Simulation summary

| Formula | Symmetry | System | measured | Method | Remark | Result |
|---|---|---|---|---|---|---|
| LaPd2Sb2 | P4/nmm, No. 129 | point defect Pb_Sb (5-fold site), 25% Pb-doped | - | PBE | - | density of states within about 0.4 eV of the Fermi level 0.466 states/eV per atom |
| GaS | R-3m, No. 166 | two-dimensional structure, 2-layer slab | - | PBE+D4 | - | mean electron effective mass 0.20 electron masses |
| zinc-blende AlAs | F-43m | (110) surface, 12.0 Å film | - | WC | doubtful: it includes the strain energy of another functional's geometry | surface energy 0.81 J/m² |
| fluorite-type LuH2(111) surface | Fm-3m, No. 225 | 14.5-Å-thick slab | bulk LuH2 (cubic fluorite, Fm-3m): band gap 0 eV (metallic, no gap) | r²SCAN+D3(BJ) | - | calculated band gap 0.00 eV |
| ordered Ga0.75Al0.25P0.75As0.25 | Cm, No. 8 | - | - | LDA | - | calculated band gap 1.07 eV |
| Si | P43212 | - | Si (Fd-3m): band gap 1.11 eV (298 K) | HSE06 | - | calculated band gap 1.76 eV |
| ordered GaP0.5Sb0.5 | R3m, No. 160 | point defect Si_Ga (next to 1 P and 3 Sb), on 1 of 16 sublattice sites | - | PBEsol | - | lattice constant a 4.099 Å; lattice constant c 40.10 Å; mean distance from the doped site to its 4 nearest neighbours 2.499 Å; change in volume per atom 0.439 % |
| ordered W0.25Mo0.75SSe | P3m1, No. 156 | point defect V_Mo⁰ (site 3 of 3), supercell size: 36 atoms, reference: pure elements | - | r²SCAN+D3(BJ) | - | formation energy 6.04 eV |